Calculated properties

| formula | symmetry | system | observed | functional | remark | volume [Å³/atom] |
|---|---|---|---|---|---|---|
| D022 TaPd3 | I4/mmm, #139 | +1.5% biaxial strain in the (001) plane | unstrained TaPd3 (I4/mmm): volume = 15.01 Å³/atom (diffraction) | HSE06 | - | 15 |
| CuCNSe | R3m, #160 | - | - | PBEsol | - | 19 |
| BaScLiSSe2 | Cmcm, #63 | -1% biaxial strain in the (100) plane | - | r2SCAN+D3(BJ)-ATM | - | 23 |
| RbBaBi | P63/mmc, #194 | - | - | GAM | - | 47 |
| KHClI | Pm, #6 | at 4 GPa | - | HSE06 | - | 26 |
| Ta2BeNb3 | R-3m, #166 | - | - | PET-OMat-S (machine-learned potential) | - | 17 |
| ZrNiCuIn | F-43m, #216 | - | - | LDA | - | 15 |
| Rb2NaLi3H6 | C2 | - | - | PBEsol | - | 14 |
| SnCl3 | C2/m, #12 | - | - | rVV10 | - | 33 |
| CdAlBiSe | R3m, #160 | - | - | r2SCAN | - | 30 |
| gallium antimonide | R-3m, #166 | -1% uniaxial strain along [0001] | - | r2SCAN | - | 29 |
| Rb2NaInI4 | P2/m, #10 | - | - | PET-OMat-S (machine-learned potential) | - | 46 |
| Zr3HfAl8 | P3m1, #156 | - | - | r2SCAN | - | 17 |
| Ni2SiO4 | Fd-3m | -1.6% biaxial strain in the (110) plane | unstrained Ni2SiO4 (Fd-3m): volume = 9.30 Å³/atom (293 K, diffraction) | PBEsol | - | 9 |
| Mg4SnGeO8 | P3m1, #156 | - | - | r2SCAN | - | 12 |
| ZnPd5Al4 | P4/mmm, #123 | - | - | PBEsol | - | 14 |
| CaYCuZn | F-43m, #216 | - | - | r2SCAN+rVV10 | - | 22 |
| Sc2AgGa3 | Pmm2 | at 8 GPa | - | HSE06 | - | 17 |
| ZrRu2Sb | P4/mmm, #123 | - | - | MS2 | - | 17 |
| TiVBr6 | P-31m | - | - | PET-OMat-S+D3(BJ) (machine-learned potential) | - | 27 |
| MgPb2Se3 | P-3m1, #164 | +1.2% biaxial strain in the (0001) plane | - | r2SCAN | - | 27 |
| MgCd3O4 | P-43m, #215 | +0.75% uniaxial strain along [110] | - | PBEsol | - | 15 |
| Be3HgTe4 | P-43m, #215 | - | - | WC | - | 25 |
| WMoSn | I4/mmm, #139 | +0.5% biaxial strain in the (001) plane | - | r2SCAN | - | 19 |
| Sn3MgSSe3 | R3m, #160 | - | - | r2SCAN | - | 25 |
| In3NbO4 | Imm2, #44 | - | - | LDA | - | 17 |
| V3Al | Pm-3n, #223 | +1.5% uniaxial strain along [110] | - | MACE-MPA-0 (machine-learned potential) | - | 14 |
| GeSi10C | P3m1 | - | - | r2SCAN | - | 19 |
| SrNiCuAl | R3m, #160 | - | - | rVV10 | - | 21 |
| NiAs-type PtSn | P63/mmc, #194 | - | volume = 19.81 Å³/atom (diffraction) | CHGNet 0.3.0 (machine-learned potential) | doubtful: it relaxed to a cell whose proportions differ from the given one's by over 8% | 21 |
| Ca2CuO4 | I4/mmm | - | - | TM | - | 12 |
| KHg2-type SrAl2 | - | - | - | SevenNet-0 (machine-learned potential) | - | 25 |